Computed values

Ba₂HO₆Pu in P1 by r²SCAN => magnetisation μ0M 0.073 T
NaLiMoCl6 in P-31c by r2SCAN+U => magnetisation μ0M 0.11 T
V-Fe-Ni compound V₂FeNi₆ in C2/m by r²SCAN => magnetisation μ0M 0.24 T, spin polarization P at the Fermi energy -37 %
UPSe in P4/nmm by r²SCAN => magnetisation μ0M 0.44 T, spin polarization P at the Fermi energy 78 %; vs measured: UPSe (I4/mmm): saturation moment per atom = 0.3433 μB (5 K, spontaneous moment from easy-axis magnetisation)
Co-Pt compound CoPt₂ in Cm by r²SCAN => magnetisation μ0M 0.78 T, spin polarization P at the Fermi energy -46 %
Co2VAl in Fm-3m by r²SCAN => magnetisation μ0M 0.50 T, spin polarization P at the Fermi energy 100 %; vs measured: saturation moment per atom = 0.4875 μB
Bi3MnSe6 in R3 by r2SCAN+rVV10 => magnetisation μ0M 0.17 T, spin polarization P at the Fermi energy 96 %
K₃LiU₂S₆ (potassium lithium uranium sulfide) in C2/m by r2SCAN+rVV10 => magnetisation μ0M 0.15 T, spin polarization P at the Fermi energy 100 %
Li₂CdPuCl₈ (lithium cadmium plutonium chloride) in P2/m by r2SCAN+rVV10 => magnetisation μ0M 0.16 T
Ca₇Co₆Fe₂O₂₄Sr in Amm2 by r2SCAN+U => magnetisation μ0M 0.49 T, spin polarization P at the Fermi energy 100 %
La-Au-Sn compound La₅Au₂Sn in I4/mcm by r²SCAN => magnetisation μ0M 0.054 T, spin polarization P at the Fermi energy 2 %
K₅Pu₃O₁₂ (potassium plutonium oxide) in P6̄2m by r2SCAN+U => magnetisation μ0M 0.17 T, spin polarization P at the Fermi energy 100 %
NaCo2F6 in C2/m by r2SCAN+U => magnetisation μ0M 0.72 T
Sc2PtSi2 in C2/m by r²SCAN => magnetisation μ0M 0.070 T, spin polarization P at the Fermi energy 37 %
K₄FeSe₄ (potassium iron selenide) in P4₂/nmc by r2SCAN+rVV10 => magnetisation μ0M 0.16 T, spin polarization P at the Fermi energy 100 %
Co-Pd compound CoPd₃ in Imm2 by r²SCAN => magnetisation μ0M 0.62 T, spin polarization P at the Fermi energy -65 %; vs measured: CoPd3 (phase not stated): saturation moment per atom = 0.85 μB (extrapolated to 0 K and infinite field, magnetic induction)